Simulation summary

Ce₂N₂Te [I4/mmm, no. 139]
functional: r²SCAN
shear modulus μ: 38.9 GPa
elastic modulus (E): 100 GPa
negative ratio of transverse to axial strain: 0.29
ρ: 7.08 g/cc
inverse volume compressibility: 76.8 GPa
universal anisotropy index A^U: 2.2

Hf₃ZrN [Cm, no. 8]
functional: r²SCAN
shear modulus μ: 70.9 GPa
elastic modulus (E): 181 GPa
negative ratio of transverse to axial strain: 0.28
ρ: 11.3 g/cc
inverse volume compressibility: 137 GPa
universal anisotropy index A^U: 0.29

Rb₂In₂(Te₄O₁₀)(TeO₃)₂ [P-1, no. 2]
functional: r²SCAN
shear modulus μ: 20.2 GPa
elastic modulus (E): 50.5 GPa
negative ratio of transverse to axial strain: 0.25
ρ: 5.11 g/cc
inverse volume compressibility: 29.8 GPa
universal anisotropy index A^U: 1.3

Ca₃Ag₂Al₉ [Immm, no. 71]
functional: r²SCAN
shear modulus μ: 50.1 GPa
elastic modulus (E): 120 GPa
negative ratio of transverse to axial strain: 0.20
ρ: 3.43 g/cc
inverse volume compressibility: 66.4 GPa
universal anisotropy index A^U: 0.21

Pd₅Cu₂Au [I4/mmm, no. 139]
functional: r²SCAN
shear modulus μ: 49.2 GPa
elastic modulus (E): 135 GPa
negative ratio of transverse to axial strain: 0.37
ρ: 12.3 g/cc
inverse volume compressibility: 176 GPa
universal anisotropy index A^U: 1.7

Sc₆CuAu₅ [Cmmm, no. 65]
functional: r²SCAN
shear modulus μ: 40.0 GPa
elastic modulus (E): 107 GPa
negative ratio of transverse to axial strain: 0.34
ρ: 9.58 g/cc
inverse volume compressibility: 110 GPa
universal anisotropy index A^U: 0.31

PdAg₄Au₃ [C2/m, no. 12]
functional: r²SCAN
shear modulus μ: 30.0 GPa
elastic modulus (E): 83.6 GPa
negative ratio of transverse to axial strain: 0.39
ρ: 13.8 g/cc
inverse volume compressibility: 130 GPa
universal anisotropy index A^U: 0.62

ZnIrTeO₆ [P-31c, no. 163]
functional: r²SCAN
shear modulus μ: 61.6 GPa
elastic modulus (E): 162 GPa
negative ratio of transverse to axial strain: 0.32
ρ: 7.86 g/cc
inverse volume compressibility: 135 GPa
universal anisotropy index A^U: 1.3

YMgGaSn [Pmmm, no. 47]
functional: r²SCAN
shear modulus μ: 36.6 GPa
elastic modulus (E): 91.5 GPa
negative ratio of transverse to axial strain: 0.25
ρ: 5.59 g/cc
inverse volume compressibility: 60.5 GPa
universal anisotropy index A^U: 0.15

Rh₂VSn [I4/mmm, no. 139]
functional: r²SCAN
shear modulus μ: 82.4 GPa
elastic modulus (E): 216 GPa
negative ratio of transverse to axial strain: 0.31
ρ: 10.2 g/cc
inverse volume compressibility: 189 GPa
universal anisotropy index A^U: 1.2

BiWO₄ [Cmcm, no. 63]
functional: r2SCAN+U
shear modulus μ: 65.4 GPa
elastic modulus (E): 170 GPa
negative ratio of transverse to axial strain: 0.30
ρ: 9.20 g/cc
inverse volume compressibility: 127 GPa
universal anisotropy index A^U: 1.7

Hf4GaC2S [P-6m2]
functional: r²SCAN
shear modulus μ: 123 GPa
elastic modulus (E): 294 GPa
negative ratio of transverse to axial strain: 0.20
ρ: 11.2 g/cc
inverse volume compressibility: 163 GPa
universal anisotropy index A^U: 0.02

Nb₂CTeS [P3m1, no. 156]
functional: r2SCAN+rVV10
shear modulus μ: 50.0 GPa
elastic modulus (E): 122 GPa
negative ratio of transverse to axial strain: 0.22
ρ: 6.70 g/cc
inverse volume compressibility: 61.9 GPa
universal anisotropy index A^U: 3.2

K5AuO2Se [P4/mmm]
functional: r2SCAN+rVV10
shear modulus μ: 13.3 GPa
elastic modulus (E): 34.5 GPa
negative ratio of transverse to axial strain: 0.30
ρ: 3.36 g/cc
inverse volume compressibility: 28.1 GPa
universal anisotropy index A^U: 1.5

Sr₂CaAu₆ [P6/mmm, no. 191]
functional: r²SCAN
shear modulus μ: 17.4 GPa
elastic modulus (E): 47.7 GPa
negative ratio of transverse to axial strain: 0.37
ρ: 10.5 g/cc
inverse volume compressibility: 51.7 GPa
universal anisotropy index A^U: 1.3

Co₅Ir₃ [C2/c, no. 15]
functional: r²SCAN
shear modulus μ: 115 GPa
elastic modulus (E): 301 GPa
negative ratio of transverse to axial strain: 0.31
ρ: 14.8 g/cc
inverse volume compressibility: 257 GPa
universal anisotropy index A^U: 0.10

Hg₂GeTe₄ [I-4, no. 82]
functional: r2SCAN+rVV10
shear modulus μ: 16.2 GPa
elastic modulus (E): 41.8 GPa
negative ratio of transverse to axial strain: 0.29
ρ: 7.17 g/cc
inverse volume compressibility: 32.7 GPa
universal anisotropy index A^U: 1.0

BaCdSb₂ [I4/mmm, no. 139]
functional: r2SCAN+rVV10
shear modulus μ: 26.8 GPa
elastic modulus (E): 65.9 GPa
negative ratio of transverse to axial strain: 0.23
ρ: 6.45 g/cc
inverse volume compressibility: 39.3 GPa
universal anisotropy index A^U: 0.24
experimental value: density = 6.56 g/cm³ (SrZnBi2 type, single crystal, X-ray density, X-ray diffraction)

Sr₃CaBi₂O₉ [P-1, no. 2]
functional: r²SCAN
shear modulus μ: 52.7 GPa
elastic modulus (E): 137 GPa
negative ratio of transverse to axial strain: 0.30
ρ: 6.44 g/cc
inverse volume compressibility: 111 GPa
universal anisotropy index A^U: 0.27

MgAg₃In₃ [R-3, no. 148]
functional: r²SCAN
shear modulus μ: 30.1 GPa
elastic modulus (E): 77.7 GPa
negative ratio of transverse to axial strain: 0.29
ρ: 7.40 g/cc
inverse volume compressibility: 59.5 GPa
universal anisotropy index A^U: 0.86

Y₂SbO₂ [I4/mmm, no. 139]
functional: r²SCAN
shear modulus μ: 36.3 GPa
elastic modulus (E): 94.6 GPa
negative ratio of transverse to axial strain: 0.30
ρ: 5.61 g/cc
inverse volume compressibility: 78.9 GPa
universal anisotropy index A^U: 1.1

C40 titanium disilicide [P6₂22, no. 180]
functional: r²SCAN
shear modulus μ: 127 GPa
elastic modulus (E): 298 GPa
negative ratio of transverse to axial strain: 0.17
ρ: 4.12 g/cc
inverse volume compressibility: 151 GPa
universal anisotropy index A^U: 0.29
experimental value: TiSi2 (Fddd): shear modulus = 116.9 GPa (single crystal, Hill average of Nakamura's measured elastic constants), Young's modulus = 244 GPa (polycrystal, nanoindentation at 50 mN), Poisson's ratio = 0.24, bulk modulus = 148.9 GPa (single crystal, Hill average of Nakamura's measured elastic constants); TiSi2 (orthorhombic, Fddd): density = 3.9 g/cm³

Zr₄GaGeC₂ [P-6m2, no. 187]
functional: r²SCAN
shear modulus μ: 95.1 GPa
elastic modulus (E): 234 GPa
negative ratio of transverse to axial strain: 0.23
ρ: 6.57 g/cc
inverse volume compressibility: 144 GPa
universal anisotropy index A^U: 0.02

beta-thorium tetrachloride
functional: r2SCAN+rVV10
shear modulus μ: 20.5 GPa
elastic modulus (E): 52.6 GPa
negative ratio of transverse to axial strain: 0.28
ρ: 4.60 g/cc
inverse volume compressibility: 37.0 GPa
universal anisotropy index A^U: 1.6
experimental value: density = 4.59 g/cm³ (tetragonal, 298 K)